{"formula": "NaCl-type rubidium bromide", "case": "-1.5% biaxial strain in the (110) plane", "xc": "GGA-PBE", "hole conductivity effective mass (directional harmonic mean) [m0]": 1.548, "E_strained − E_unstrained [meV/atom]": 1.449, "average of the two in-plane principal stresses (tension taken as positive) [GPa]": -0.343}
{"formula": "Al2Se3", "sg": "R3", "case": "+1.5% biaxial strain in the (0001) plane", "xc": "GGA-PBEsol", "hole conductivity effective mass (directional harmonic mean) [m0]": 1.232, "E_strained − E_unstrained [meV/atom]": 2.843, "average of the two in-plane principal stresses (tension taken as positive) [GPa]": 1.284}
{"formula": "AlSn", "sg": "P63/mmc", "xc": "WC", "remark": "without LO-TO splitting", "highest-frequency Γ mode without LO–TO splitting [cm^-1]": 333}
{"formula": "Ti2SnBa3O9", "sg": "#123", "xc": "GGA-PBE", "remark": "doubtful", "hole conductivity effective mass (directional harmonic mean) [m0]": 1.200}
{"formula": "FeLiF4", "sg": "#141", "xc": "PBE+U", "remark": "not the ground state", "highest spin moment of any atom [μ_B]": 4.486}
{"formula": "Al3GaIn2N6", "sg": "#156", "xc": "GGA-PBE", "bulk modulus B_0 [GPa]": 159}
{"formula": "monoclinic indium monoselenide", "lab value": "InSe (γ, R3m): band gap = 1.26 eV (single crystal, 300 K, direct)", "xc": "HSE06@PBE", "calculated VBM–CBM gap [eV]": 1.07}
{"formula": "Ge2SSe", "sg": "#166", "xc": "GGA-PBE", "Hill shear modulus [GPa]": 46.03, "E_VRH [GPa]": 110.2, "elastic stiffness constant C11 [GPa]": 118.2, "elastic stiffness constant C12 [GPa]": 25.51, "elastic stiffness constant C13 [GPa]": 38.64, "elastic stiffness constant C33 [GPa]": 103.6}
{"formula": "PbPtMg2", "sg": "#194", "case": "at 2 GPa", "xc": "PET-OMat-S (machine-learned potential)", "V/N [Å^3/atom]": 20.5}
{"formula": "zinc sulfide (ZnS)", "sg": "#156", "lab value": "ZnS (10-layer polytype, P63mc): volume = 19.76 Å³/atom (diffraction)", "xc": "GGA-PBE", "V/N [Å^3/atom]": 20.1}
{"formula": "HgPbSSe", "sg": "#160", "xc": "PET-OMAD-S (machine-learned potential)", "lowest zone-center optical phonon frequency (negative if imaginary) [cm^-1]": 15.78}
{"formula": "cuprite cuprous oxide", "case": "+1.6% biaxial strain in the (001) plane", "xc": "GGA-PBEsol", "E_strained − E_unstrained [meV/atom]": 0.667, "average of the two in-plane principal stresses (tension taken as positive) [GPa]": 0.652}
{"formula": "MoW2TaTe8", "sg": "#25", "xc": "r²SCAN+rVV10", "ρ [g/cm3]": 8.815, "nearest-neighbor distance averaged over all atoms [Å]": 2.735, "lattice constant a [Å]": 3.586, "unit cell dimension b [Å]": 14.10, "c [Å]": 6.206, "⟨d_NN⟩ (Te site, 3-fold coordination) [Å]": 2.744}
{"formula": "RbO3Cl", "sg": "#160", "lab value": "volume = 17.51 Å³/atom (diffraction)", "xc": "PET-OMat-S (machine-learned potential)", "V/N [Å^3/atom]": 20.1}
{"formula": "MnFeCo2Ni4", "sg": "C2/m", "case": "-3.6% uniaxial strain along [001], other dimensions held", "xc": "GGA-PBE", "calculated VBM–CBM gap [eV]": 0.00}
{"formula": "CsCl-type cesium hydride", "case": "+1.5% shear strain between [110] and [001]", "xc": "GGA-PBE", "static dielectric constant ε_0": 18.1}
{"formula": "Na3AgS2", "sg": "Ibam", "case": "+0.5% biaxial strain in the (001) plane", "xc": "GGA-PBEsol", "hole conductivity effective mass (directional harmonic mean) [m0]": 1.238, "E_strained − E_unstrained [meV/atom]": 0.115, "average of the two in-plane principal stresses (tension taken as positive) [GPa]": 0.263}
{"formula": "TaCoCuAl", "sg": "P4mm", "xc": "PET-OMat-S (machine-learned potential)", "bulk modulus B_0 [GPa]": 166}
{"formula": "omega-hafnium", "lab value": "Hf (P63/mmc): density = 13.28 g/cm³ (298 K, from structural data)", "xc": "GGA-PBE", "ρ [g/cm3]": 13.34, "nearest-neighbor distance averaged over all atoms [Å]": 2.951, "lattice constant a [Å]": 4.983, "c [Å]": 3.101, "min. NN distance for Hf [Å]": 2.877}
{"formula": "In2AlAs3", "sg": "I-4m2", "case": "-3% uniaxial strain along [110]", "xc": "r²SCAN", "remark": "without LO-TO splitting", "highest-frequency Γ mode without LO–TO splitting [cm^-1]": 355}
{"formula": "ZnSnN2", "sg": "P3m1", "xc": "GGA-PBEsol", "bulk modulus B_0 [GPa]": 141}
{"formula": "Os4GeSi3", "sg": "#146", "case": "-1.5% biaxial strain in the (11-20) plane", "xc": "MACE-MPA-0 (machine-learned potential)", "E_strained − E_unstrained [meV/atom]": 6.188, "average of the two in-plane principal stresses (tension taken as positive) [GPa]": -4.934}
{"formula": "WMoS2Te2", "case": "sheet, +2.4% biaxial strain in its plane", "xc": "rev-vdW-DF2", "calculated VBM–CBM gap [eV]": 0.98}
{"formula": "RuCo3Si4", "sg": "R3", "case": "+1.5% biaxial strain in the (0001) plane", "xc": "DFT-LDA", "mean density of states in a window of roughly ±0.2 eV centred on E_F [states/eV per atom]": 0.755, "highest spin moment of any atom [μ_B]": 0.000}
{"formula": "SnHfSi2O8", "sg": "#119", "case": "-2.4% biaxial strain in the (001) plane", "xc": "MACE-MPA-0 (machine-learned potential)", "E_strained − E_unstrained [meV/atom]": 14.66, "average of the two in-plane principal stresses (tension taken as positive) [GPa]": -9.400}
{"formula": "V2HgPt2O8", "sg": "#70", "xc": "r²SCAN", "net spin moment [μB/atom]": 0.00}
{"formula": "GaBAsSb", "sg": "#25", "xc": "r²SCAN+D3(BJ)", "remark": "doubtful", "mean density of states in a window of roughly ±0.2 eV centred on E_F [states/eV per atom]": 0.034}
{"formula": "Ni5PtSi3", "sg": "#38", "xc": "r²SCAN", "remark": "doubtful: it relaxed to a cell whose proportions differ from the given one's by over 8%", "mean density of states in a window of roughly ±0.2 eV centred on E_F [states/eV per atom]": 0.227}
{"formula": "Sc2SeTe2", "case": "two-dimensional structure, +3% uniaxial strain in its plane, at right angles to a shortest lattice vector, other dimensions held", "xc": "r²SCAN", "electron affinity (EA) [eV]": 4.66}
{"formula": "Pt2Fe3", "sg": "#139", "xc": "TPSS", "calculated VBM–CBM gap [eV]": 0.00}
{"formula": "ZnMnV", "sg": "#40", "xc": "GGA-PBEsol", "V/N [Å^3/atom]": 12.4}
{"formula": "Ni8MoV3", "sg": "#12", "xc": "GGA-PBEsol", "lattice constant a [Å]": 7.941, "unit cell dimension b [Å]": 3.556, "c [Å]": 10.05, "ρ [g/cm3]": 8.864, "nearest-neighbor distance averaged over all atoms [Å]": 2.488, "β (conventional cell) [degrees]": 108.6}